Al2Ge4O11 in P-1, +0.5% uniaxial strain along [010] / rev-vdW-DF2 / theoretical Eg 2.07 eV
wurtzite InN in P6_3mc, (10-10) in-plane biaxial strain of -2.25% / GFN1-xTB (tight binding) / E_strain 7.103 meV/atom / ⟨σ∥⟩ (tension positive) -2.943 GPa
MgSiO3 in C2/m, uniaxial strain ∥ [010]: +2.25% / DFT-PBEsol / V/N 10.2 A^3/atom; vs lab value: unstrained MgSiO3 (Pbca): volume = 10.42 Å³/atom (diffraction)
Ga2Al3P3As2 in Cm, (100) in-plane biaxial strain of -3% / DFT (LDA) / orientationally averaged effective hole mass (harmonic average) 0.253 m0 / E_strain 20.82 meV/atom / ⟨σ∥⟩ (tension positive) -5.464 GPa